Simulation summary

[r2SCAN] Cd3 S4 Sn1 in Cmmm: density of states within about 0.2 eV of the Fermi energy = 0.112 states/eV per atom
[PBEsol] C4 Nb1 Si2 Ti1 in P3m1, -1.6% isotropic strain within the (0001) plane: V/N = 12 Å³/atom
[SevenNet-l3i5 (machine-learned potential)] Hf3NbN4 in Pm-3m, on the lattice of Ti3NbN4: bulk elastic modulus = 486 GPa
[HSE06@PBE] Cd2 S3 Se1 Zn2 in P3m1, uniaxially strained by +3.6% along [11̄00], zero transverse strain: computed bandgap = 1.5 eV
[LDA] Na5 Rb1 S6 in Amm2: longest S bond length in the first coordination shell = 2.150 angstrom
[PBEsol] Si3 Sn5 in P4̄3m, at the lattice parameters of Sn₅Ge₃: mean nearest-neighbour distance = 2.679 angstrom, ⟨d⟩ from the Si site to its 4 NNs = 2.662 angstrom
[PET-OMat-S (machine-learned potential)] Fe1 Ni2 O6 Sb1 in R3, -2% isotropic strain within the (0001) plane: V/N = 11 Å³/atom
[PBEsol] Al2BN3, sheet, -1% biaxial strain in its plane: ionization potential = 5.4 eV
[LDA] Br2 Nb1 P2 W1 in P6̄m2: density of states within about 0.2 eV of the Fermi energy = 0.650 states/eV per atom
[PBE+U] double perovskite Gd₂NiRuO₆: net magnetization = 0.0 Bohr magnetons per atom
[PBE] Co3 Ge1 Pd3 Si2 in P6̄, ferromagnetic order: density of states within about 0.4 eV of the Fermi energy = 0.800 states/eV per atom, spin polarization around the Fermi energy = -46.72 %, highest spin magnetic moment among all atomic sites = 0.696 Bohr magnetons
[PBE0@PBE] wurtzite cadmium monosulfide: computed lowest direct bandgap = 2.826 eV; vs experiment: band gap = 2.42 eV
[PBE] Co1 Fe2 Ni1 in Pmm2, applied [001]–[010] shear of +1.2%: net magnetization = 1.8 Bohr magnetons per atom
[LDA] La4Bi3 in I-43d: density of states within about 0.4 eV of the Fermi energy = 0.966 states/eV per atom
[MACE-MPA-0 (machine-learned potential)] caesium platinide in P6₃/mmc: V/N = 42 Å³/atom
[r2SCAN] vanadium(IV) sulfide, ultrathin sheet, at the lattice parameters of VSe₂: ionization potential = 5.8 eV
[MACE-MPA-0 (machine-learned potential)] zinc blende SiGe in F4̄3m: V/N = 22 Å³/atom
[PBEsol] Ag1 Mo2 Pt1 in Pmm2, uniaxial strain ε = -3.6% along [010]: computed bandgap = 0.0 eV
[PET-MAD-S 1.6 (machine-learned potential)] Si2 Ta1 Ti1 in Pmmm: lowest zone-center optical phonon frequency (negative if imaginary) = -75.33 1/cm
[optB88-vdW] Ba2TiNbO6 in P4/mmm, +1% biaxial strain in the (001) plane: V/N = 14 Å³/atom
[PBE] B2 C4 Co3 Nd2 in Cmmm: lattice parameter a = 7.683 angstrom, b lattice parameter = 8.118 angstrom, unit-cell edge length c = 3.629 angstrom
[r2SCAN] rock salt thallium monobromide in Fm3̄m, at the lattice parameters of TlCl: computed bandgap = 2.0 eV; vs experiment: unstrained TlBr (CsCl type, Pm-3m): band gap = 2.68 eV
[PET-OMat-S (machine-learned potential)] In3Ga2AlN6 in P3m1, +1.5% uniaxial strain along [11-20]: energy relative to the unstrained structure = 1.832 meV atom⁻¹, longitudinal stress in uniaxial tension (+) or compression (−) = 2.828 GPa
[r2SCAN] iodic anhydride in P2₁/c: V/N = 16 Å³/atom
[Stillinger-Weber (force field)] Cd1 S1 Se1 Zn1 in Pmm2, -1% isotropic strain within the (001) plane: energy relative to the unstrained structure = 1.633 meV atom⁻¹, average in-plane stress (σ_xx + σ_yy)/2 (tensile > 0) = -1.103 GPa
[PBEsol] Mg1 Pb1 S2 in R3m: computed bandgap = 1.2 eV
[WC] Co1 P1 Zr1 in F4̄3m (remark: doubtful): electron effective mass = 1.25 m_0
[WC] B2 Fe1 Zr2 in P4/mbm, applied [001]–[100] shear of +3.6%: net magnetization = 0.1 Bohr magnetons per atom
[AM05] C2 Ga1 In1 Mn6 in P4/mmm, -1.5% isotropic strain within the (001) plane: net magnetization = 1.0 Bohr magnetons per atom
[WC] TiVO4 in Imm2 (remark: doubtful: it includes the strain energy of another functional's geometry): heat of formation = -2.8 eV per atom
[PBEsol] C2 Hf2 N1 Ti1 in I4mm, uniaxial strain ε = -3% along [110]: V/N = 11 Å³/atom
[r2SCAN] C3 Nb1 Ta2 in P6̄2m, pressure: 10 GPa: V/N = 11 Å³/atom